Calculated properties

compound, space group, system, functional, result, experiment
orthorhombic Y2Mo3O12, No. 60, -, r2SCAN+U, atomic volume 21 Å³/atom, "Y2Mo3O12 (P-421m): volume = 16.54 Å³/atom (293 K, diffraction)"
RhGe15Te8Se8, No. 1, -, r²SCAN, elastic shear modulus 21 GPa; Young's modulus (Y) 51 GPa, -
Bi2SnS4, R-3m, -, HSE, calculated direct band gap 1.12 eV, -
Sc32ZnSb31, Im-3m, no spin, r²SCAN, density ρ 5.79 g/cc; atomization energy per atom 3.94 eV/atom; electronic density of states at the Fermi level N(EF) 0.876 per eV per atom, -